CaSiF6 in Fm-3m
functional: HSE06
volume: 15.4 Å³/atom

ordered SnSe1.5S0.5 in Fmm2, keeping the Pb2Se3S lattice
functional: PBEsol
mean distance to the nearest neighbour: 2.582 Å
mean distance from the Sn site to its 8 nearest neighbours: 3.127 Å

AgAl5 in P2/m
functional: PBEsol
lowest optical phonon at the zone centre (negative if imaginary): 79.97 cm⁻¹

TiCu2Pt in P4mm
functional: MACE-MPA-0 (machine-learned potential)
elastic constant C44: 82.42 GPa
Poisson's ratio (Hill average): 0.357
longitudinal speed of sound in a polycrystal: 4.311 km/s
transverse speed of sound in a polycrystal: 2.031 km/s
elastic Debye temperature: 281.4 K

MnGa4 in Im-3m, +1% biaxial strain in the (001) plane
functional: LDA
density of states within about 0.4 eV of the Fermi level: 0.525 states/eV per atom
largest spin moment on one atom: 0.833 μB
experiment: unstrained MnGa4 (cubic PtHg4 type, Im-3m): ordered moment = 0.8 μB (for Mn, 1.5 K, neutron powder diffraction)

gallium tantalate in F-43m
functional: PBEsol
remark: doubtful
hole mass (harmonic mean over directions): 3.515 m_e

Na3YO3 in Pm-3m
functional: r²SCAN0
volume: 14.1 Å³/atom

TiW2C2 in Immm
functional: PBEsol+DMFT
largest lasting moment of a d shell in the paramagnet: 0.078 μB
largest instantaneous moment of a d shell: 1.541 μB
mass enhancement of the quasiparticles: 1.035

WMoSiGe3 in Amm2
functional: PBEsol
remark: without LO-TO splitting
highest zone-center phonon: 344 cm-1

La2AuGe in Amm2, on the lattice of La2RhGe
functional: optB88-vdW
density of states within about 0.2 eV of the Fermi level: 0.756 states/eV per atom
mean Fermi velocity: 2.930 10⁵ m/s

HfSn2GeO8 in Cmm2
functional: PBEsol
volume: 11.6 Å³/atom

RuGe in Pm-3m
functional: r²SCAN
remark: without LO-TO splitting
highest zone-center phonon: 163 cm-1

LaYAgZn in F-43m
functional: AM05
density of states within about 0.2 eV of the Fermi level: 1.076 states/eV per atom
mean Fermi velocity: 2.990 10⁵ m/s

ordered K0.5Li0.5TaO3 in Fm-3m
functional: r²SCAN+D3(BJ)
mean electronic relative permittivity: 4.788
long-wavelength refractive index (mean over directions): 2.188
birefringence (extraordinary less ordinary index): 0.000

Ba2AgAuSb2 in Pc, +0.5% uniaxial strain along [100]
functional: HISS
volume: 31.7 Å³/atom

LiC2HO2 in P-1
functional: PBEsol
lowest optical phonon at the zone centre (negative if imaginary): 101.2 cm⁻¹
mean electronic relative permittivity: 2.786
long-wavelength refractive index (mean over directions): 1.669

FrK4Br5 in Immm
functional: mBEEF
formation energy: -2.04 eV/atom

D022 VNi3, uniaxially strained by +1.6% along [001]
functional: r²SCAN-L
density of states within about 0.2 eV of the Fermi level: 0.698 states/eV per atom
mean Fermi velocity: 2.679 10⁵ m/s
energy relative to the unstrained cell: 2.182 meV/atom
uniaxial stress, positive in tension: 3.265 GPa

Zr2NiZn in P4/mmm
functional: TPSS
volume: 17.1 Å³/atom

TaMo2S5Se in P3m1
functional: LDA
volume: 17.6 Å³/atom

La2YFeRu2Si6 in C2
functional: PET-OMat-S (machine-learned potential)
transverse speed of sound in a polycrystal: 2.510 km/s
elastic Debye temperature: 317.7 K

CoPdCu2N in P4/mmm
functional: r²SCAN
remark: doubtful: the run may have ended in a false, metastable or unconverged electronic or spin state
volume: 11.3 Å³/atom

MgMn4Sn in F-43m
functional: r²SCAN+rVV10
remark: doubtful: a missing or small moment may come from starting with too little spin, or none
formation energy: 0.47 eV/atom

Ba4P2O in Cmce
functional: PBEsol
volume: 30.6 Å³/atom

NbSiSb in P4/nmm
functional: PET-MAD-S 1.6 (machine-learned potential)
remark: without LO-TO splitting
highest zone-center phonon: 341 cm-1

Ga5P4As in R3m
functional: TASK
hole mass (harmonic mean over directions): 0.247 m_e

LaAuOS in Cmme
functional: r²SCAN
remark: doubtful
electron effective mass: 0.37 m_e

Ni4AgIn in Cmmm
functional: r²SCAN
density of states within about 0.2 eV of the Fermi level: 1.233 states/eV per atom
shear modulus (Hill average): 52.96 GPa
Young's modulus (Hill average): 143.5 GPa
Poisson's ratio (Hill average): 0.354
longitudinal speed of sound in a polycrystal: 4.911 km/s
transverse speed of sound in a polycrystal: 2.332 km/s

ordered Mg0.25Cd0.25Zn0.5S in I-42m
functional: LDA
electron effective mass: 0.17 m_e

Al6As5Sb in P3m1, (0001)-plane biaxial strain: -1.5%
functional: PBEsol
energy relative to the unstrained cell: 5.196 meV/atom
mean in-plane stress, positive in tension: -2.324 GPa

TiRu3B in Pm-3m
functional: r²SCAN
density: 9.180 g/cm³
mean distance to the nearest neighbour: 2.182 Å
lattice constant a: 4.030 Å
mean distance from the Ti site to its 12 nearest neighbours: 2.850 Å

magnesium cyanamide in R-3m, (0001)-plane biaxial strain: +1.5%
functional: HSE06
computed band gap: 5.23 eV